* Hf3ZrO8 (Amm2), -0.8% biaxial strain in the (001) plane: GGA-PBE maximum first-shell O–neighbour separation r_max 2.071 Å, εzz (z normal to the (001) plane) 0.351 %
* Ni2CoCu (P-6m2): DFT-LDA total magnetic moment per atom 0.70 Bohr magnetons per atom
* Mg4SiGe (P4/mmm): GGA-PBE volume per atom 21.7 Å^3/atom
* Zn3Cd3S5Se (Cm): PBE+D3(BJ) (remark: doubtful: it includes the strain energy of another functional's geometry) formation energy from the elements -0.73 eV/atom
* α-Si3N4 (P31c), +0.75% biaxial strain in the (0001) plane: GFN1-xTB (tight binding) volume per atom 11.5 Å^3/atom; vs experiment: unstrained Si3N4 (P31c): volume = 10.49 Å³/atom (diffraction)
* LuAgSSe (I41md): r²SCAN formation energy from the elements -1.42 eV/atom
* Pb2MnTiSi2 (C2/m): GGA-PBEsol density ρ 8.289 g/cm3, mean nearest-neighbor separation 2.673 Å, a 8.900 Å, b 3.546 Å, lattice parameter c 7.623 Å, conventional-cell β 107.3 °
* W2MoGe3Si3 (I4mm), +2% biaxial strain in the (001) plane, other dimensions held: PET-MAD-S 1.6 (machine-learned potential) strain-induced change in total energy 15.33 meV atom⁻¹, half-trace of the in-plane stress tensor (compression negative) 8.337 GPa
* PtSnS4 (P-3m1): r2SCAN+rVV10 formation energy from the elements -0.55 eV/atom
* Rh2Ag3LiO6 (C2/m): MACE-MPA-0 (machine-learned potential) volume per atom 12.9 Å^3/atom
* GaAlN2 (Cm), -2% biaxial strain in the (001) plane: GGA-PBE maximum first-shell Ga–neighbour separation r_max 1.965 Å, εzz (z normal to the (001) plane) 1.388 %
* NdOBr (P4/nmm): r²SCAN (remark: not the ground state) largest local magnetic moment (spin contribution) 2.707 μ_B